With r2SCAN, we obtain for K2TlVSe4 in I-42m (uniaxial [001] strain of -1%) a calculated smallest direct gap of 1.502 eV.

Calculations on thortveitite-type Sc2Ge2O7 in C2/m with evGW0@PBEsol yield a calculated smallest direct gap of 6.882 eV.

Measurements on unstrained ZrS3 (ZrSe3 type, P21/m) find a smallest direct gap of 2.57 eV (single crystal, E perpendicular to b, optical absorption). Calculations on ZrS3 in P2_1/m (uniaxial [100] strain of +2.25%) with HSE06+D3(BJ) yield a calculated smallest direct gap of 1.980 eV, an energy relative to the unstrained cell of 3.372 meV/atom and a uniaxial stress, positive in tension of 2.445 GPa.

With LDA, we obtain for NaYAs2O7 in C2 a calculated smallest direct gap of 3.839 eV.

Experimentally, Ca3GeO (Imma) has an optical gap of 0.8 eV (from a Tauc plot for a direct gap, at room temperature, by diffuse reflectance, on a pressed powder). Calculations on cubic antiperovskite Ca3GeO with r2SCAN yield a calculated smallest direct gap of 0.239 eV.

With WC, we obtain for KAuSe2O8 in P-1 (lattice parameters set to RbAuSe2O8 values) a calculated smallest direct gap of 2.098 eV.

With evGW@r2SCAN, we obtain for PdSe2Br6 in P-1 (under an applied pressure of 3 GPa) a calculated smallest direct gap of 2.228 eV.

With HSE06, we obtain for InAl6P6As in R3m (lattice parameters set to GaAl6P6As values) a calculated smallest direct gap of 2.914 eV.

When unstrained Cu2ZnGeS4 (I-4) is measured, the band gap is 2.25 eV (single crystal, spectroscopic ellipsometry at room temperature). With HSE06, we obtain for kesterite Cu2ZnGeS4 in I-4 (-1.5% biaxial strain in the (110) plane) a calculated smallest direct gap of 2.057 eV, an energy relative to the unstrained cell of 3.936 meV/atom and a mean in-plane stress, positive in tension of -2.249 GPa.

Calculations on TiZrSnS6 in Cm (-1.6% biaxial strain in the (001) plane) with HSE06+D3(BJ) yield a calculated smallest direct gap of 1.219 eV, an energy relative to the unstrained cell of 3.832 meV/atom and a mean in-plane stress, positive in tension of -1.952 GPa.

With evGW0@PBEsol, we obtain for LiNaO in P4/nmm a calculated smallest direct gap of 4.211 eV.

With HSE06, we obtain for Ba2PtO4 in Cmmm a calculated smallest direct gap of 2.203 eV.